How well do first-principles methods describe Rb2Th(AsO4)2 (P21/c)?

Volume. Experiment gives 15.96 Å³/atom (293 K, diffraction). Calculations give 16.05 Å³/atom with r2SCAN meta-GGA and 15.68 Å³/atom with r2SCAN+rVV10.